Simulation summary

At the r²SCAN level, CoPd₅Ni₆ (space group Pmm2) shows a theoretical band gap of 0.00 eV.
At the GW (G0W0 from HSE06) level, Ti4Co3IrP4 (space group P-43m) (on the lattice of Ti4Co3IrAs4) shows a theoretical band gap of 1.56 eV.
According to GGA-PBEsol, TiAu6Al6 (space group Immm) has a theoretical band gap of 0.00 eV.
At the HSE level, Ni₈As₂P (space group C2/m) (ε_biax = +0.8% in the (001) plane) shows a theoretical band gap of 0.00 eV.
Experimentally, SrTaNO2 (perovskite, I4/mcm) has an optical gap of 2.1 eV (powder, 298 K, diffuse reflectance onset). According to GW (G0W0 from PBEsol), SrTaNO₂ (space group Ima2) has a theoretical band gap of 1.76 eV.
In the lab, ScV0.5P0.5O4 (alloy, I41/amd) at ambient pressure shows a band gap of 3.46 eV (295 K, diffuse reflectance). At the DD-r²SCANH level, Sc₂VPO₈ (space group I-4m2) (under an applied pressure of 3 GPa) shows a theoretical band gap of 5.37 eV.
According to PBE0, C₂H₆Se₆ (space group P2₁/c) (uniaxial [010] strain of -1.5%, laterally clamped) has a theoretical band gap of 1.99 eV.
According to HSE, ZrTaC₂ (space group P-3m1) has a theoretical band gap of 0.00 eV.
At the rMS-RPBEl level, ZrVS₂Se₂ (space group P-6m2) shows a theoretical band gap of 0.00 eV.
According to M08-HX, In₃Se₂S (space group P3m1) has a theoretical band gap of 3.35 eV.
At the HSE level, Pb₂ZnHgTe₄ (space group Cmmm) shows a theoretical band gap of 0.42 eV.
At the HSE06+D3(BJ) level, Ti₂PtSe₆ (space group C2/m) (under an applied pressure of 6 GPa) shows a theoretical band gap of 0.00 eV.
At the HSE level, lithium ytterbium oxide (LiYbO₂) (space group I4₁/amd) (remark: 4f levels left out) shows a theoretical band gap of 6.27 eV.
According to SG4, BaSr₃Pt₄Te₄ (space group C2/m) (-1% strain applied along the [010] axis) has a theoretical band gap of 0.00 eV.
At the HSE12 level, Fe₆IrSi (space group R-3m) (with the lattice vectors of Fe₆IrGa) shows a theoretical band gap of 0.00 eV.
At the r²SCAN+D3(BJ) level, carbon dioxide (CO₂) (space group P4₂/mnm) (under an applied pressure of 4 GPa) shows a theoretical band gap of 7.37 eV.
According to HSE06+D3, ZrSn2PtSe8 (space group P2/m) (at 2 GPa) has a theoretical band gap of 0.66 eV.
At the HISS level, HoKSe2 (space group R-3m) (on the lattice of HoTlSe2) shows a theoretical band gap of 2.93 eV.
At the LDA (VWN) level, HfSnS₂Se₂ (space group P-3m1) shows a theoretical band gap of 0.55 eV.
According to HSE, AgGa₂PSe₂ (space group I-4m2) (ε_biax = +0.5% in the (001) plane) has a theoretical band gap of 1.29 eV.
According to evGW0@PBEsol, Li₂CdGeSe₃Te (space group Cm) has a theoretical band gap of 2.19 eV.
Experimentally, CdP2 (phase not stated) has a band gap of 1.93 eV (approximate). At the HSE level, CdP2 (space group Pna21) shows a theoretical band gap of 2.13 eV.
At the GGA-PBEsol level, SnGaBO₄ (space group Pnma) shows a theoretical band gap of 2.91 eV.
According to r²SCAN, Ti₅Pb₃ (space group Cmmm) has a theoretical band gap of 0.00 eV.
According to r²SCAN, NbIr2Ru (space group Cmcm) has a theoretical band gap of 0.00 eV.
According to HSE06+D3(BJ), CBrN (space group Pmmn) has a theoretical band gap of 6.12 eV.
At the WC level, In₅GaSe₈ (space group I-4) shows a theoretical band gap of 0.00 eV.
According to GW (G0W0 from HSE06), BiSbO2Se (space group Cmmm) (-0.75% biaxial strain in the (001) plane) has a theoretical band gap of 0.47 eV.
At the GGA-PBEsol level, FeSb₂O₆ (space group P312) shows a theoretical band gap of 0.00 eV.
According to GGA-PBEsol, Sn₄Se₅S (space group C2/m) has a theoretical band gap of 0.00 eV.
According to HSE, SnPtS₄ (space group C2/m) has a theoretical band gap of 1.93 eV.
At the PBEsol+DMFT level, VTiMoS₆ (space group P3m1) shows a theoretical band gap of 0.00 eV.